DFT results

Ag₆CaIn₂Sr₃ (Pm) by DFT-r2SCAN -> DOS near EF (about ±0.4 eV) 0.518 states/eV per atom, highest zone-center phonon frequency of the computed cell 153.9 cm⁻¹, ΔH_mix relative to Sr₂Ag₃In (Cm) and Ca₂Ag₃In (Cm) 2.777 meV/atom
Ag₄Al₂GdY₅ (I4/mmm) by DFT-HSE06 -> DOS near EF (about ±0.4 eV) 0.505 states/eV per atom, degree of spin polarisation around EF 8.99 %, largest local magnetic moment (spin contribution) 7.229 μB, ΔH_mix relative to Y₃Ag₂Al (P4/mmm) and Gd₃Ag₂Al (P4/mmm) 1.143 meV/atom
SrMg4InPd2 (Immm) by DFT-PBEsol -> DOS near EF (about ±0.4 eV) 0.488 states/eV per atom, highest zone-center phonon frequency of the computed cell 281.4 cm⁻¹
CoGa (R3̄m) by DFT-r2SCAN -> DOS near EF (about ±0.4 eV) 0.589 states/eV per atom, shear modulus (VRH average) 87.79 GPa, Young's modulus (Voigt–Reuss–Hill average) 230.0 GPa, elastic constant C11 344.6 GPa, elastic constant C12 144.0 GPa, elastic constant C13 117.2 GPa
CInMn₃ (Pm3̄m) by DFT-r2SCAN -> DOS near EF (about ±0.4 eV) 0.478 states/eV per atom, degree of spin polarisation around EF -40.37 %, largest local magnetic moment (spin contribution) 3.240 μB
GeMgMn (P4/nmm) by rev-vdW-DF2 -> DOS near EF (about ±0.4 eV) 0.575 states/eV per atom, degree of spin polarisation around EF -13.35 %, largest local magnetic moment (spin contribution) 2.086 μB [lab value: ordered moment 2.9 μB (powder, for Mn, 2 K, neutron diffraction)]
Ba4Sr6PdPt (C2/m) by DFT (LDA) -> DOS near EF (about ±0.4 eV) 1.040 states/eV per atom
Cd3AlB8 (P6/mmm) by DFT-PBEsol -> DOS near EF (about ±0.4 eV) 0.198 states/eV per atom
AgIrSn₄ (P4/mmm) by HISS -> DOS near EF (about ±0.4 eV) 0.354 states/eV per atom
AgCuMo₈ (P1̄) by DFT (LDA) -> DOS near EF (about ±0.4 eV) 0.895 states/eV per atom
AlC₂Nb₂W (P6₃mc) by N12 -> DOS near EF (about ±0.4 eV) 0.394 states/eV per atom
CTa₂Zr (C2/m) by HSE12s -> DOS near EF (about ±0.4 eV) 0.421 states/eV per atom
STe₂ (Fmmm) by DFT (LDA) (remark: doubtful) -> DOS near EF (about ±0.4 eV) 0.471 states/eV per atom
NbPt₃S₈ (P3̄m1) by LDA (VWN) -> DOS near EF (about ±0.4 eV) 0.328 states/eV per atom
BaGa₃Mg (F222) by MS2 -> DOS near EF (about ±0.4 eV) 0.348 states/eV per atom
TiVMoCo (Imm2) by rev-vdW-DF2 -> DOS near EF (about ±0.4 eV) 0.846 states/eV per atom
C₂Si₃Sn (Cm) by optPBE-vdW -> DOS near EF (about ±0.4 eV) 0.081 states/eV per atom
pyrochlore Lu₂O₇V₂ by r2SCAN+SOC -> DOS near EF (about ±0.4 eV) 0.232 states/eV per atom, largest local magnetic moment (spin contribution) 1.017 μB, maximum absolute site-resolved orbital moment m_orb 0.018 μB [lab value: ordered moment 0.95 μB (powder, for V, 5 K, SQUID saturation moment per V)]
Ca3As2P (P-62m), -1.5% uniaxial strain along [0001] by DFT-PBEsol -> DOS near EF (about ±0.4 eV) 0.104 states/eV per atom, elastic strain energy 1.579 meV/atom, uniaxial stress (+ tensile, − compressive) -1.374 GPa
Ta3P5 (Cmcm), +3% biaxial strain in the (010) plane by DFT (LDA) -> DOS near EF (about ±0.4 eV) 0.517 states/eV per atom
Mg₂Mn₅Se₂Te₅ (R3m) by DFT-PBEsol (remark: not the ground state) -> DOS near EF (about ±0.4 eV) 0.464 states/eV per atom, degree of spin polarisation around EF -71.04 %, largest local magnetic moment (spin contribution) 4.403 μB
Ba₂Cd₂Cu₄HgZn (C222) by BEEF-vdW -> DOS near EF (about ±0.4 eV) 0.527 states/eV per atom, ΔH_mix relative to BaCdCu₂Zn (I4̄m2) and BaCdCu₂Hg (I4̄m2) -1.792 meV/atom
GePbTe₄ (I422) by r2SCAN+SOC -> DOS near EF (about ±0.4 eV) 0.205 states/eV per atom
Mg3Hf3NiPd5 (Cmm2) by DFT-r2SCAN -> DOS near EF (about ±0.4 eV) 0.532 states/eV per atom
Au2AgCd (P4/mmm) by TM -> DOS near EF (about ±0.4 eV) 0.286 states/eV per atom
AuIn₂ (Fm3̄m) by rSCAN -> DOS near EF (about ±0.4 eV) 0.321 states/eV per atom
IrPtTaZn (I4̄m2) by AM05 -> DOS near EF (about ±0.4 eV) 0.352 states/eV per atom
Pt₅S₃Se₅Te₂ (P3m1), under 4 GPa by HSE06+D3(BJ) -> DOS near EF (about ±0.4 eV) 0.206 states/eV per atom
As₇NSn₄ (R3) by DFT-HSE06 -> DOS near EF (about ±0.4 eV) 0.239 states/eV per atom
SeZr₂ (Cmcm) by optB88-vdW -> DOS near EF (about ±0.4 eV) 0.612 states/eV per atom
1T-PtSe2 (P-3m1) by DFT-r2SCAN -> DOS near EF (about ±0.4 eV) 0.208 states/eV per atom
ZrSnPt3Se10 (P3m1), at 6 GPa by r2SCAN+rVV10+SOC -> DOS near EF (about ±0.4 eV) 0.155 states/eV per atom